Calculated properties

fluorite CdF2 [Fm-3m], -0.75% uniaxial strain along [111]
functional: DFT-PBEsol
remark: without LO-TO splitting
ω_max(Γ): 306 cm-1
experiment: unstrained CdF2 (Fm-3m): highest zone-centre phonon 315 cm⁻¹ (300 K, Raman scattering)

BaAl2S4 [I422]
functional: DFT-r2SCAN
remark: without LO-TO splitting
ω_max(Γ): 517 cm-1

Au2InCuSb2 [R3m]
functional: PET-OMat-S (machine-learned potential)
remark: without LO-TO splitting
ω_max(Γ): 158 cm-1

Cu2Al [C2/m], with the lattice vectors of Ag2Al
functional: DFT-PBEsol
remark: without LO-TO splitting
ω_max(Γ): 167 cm-1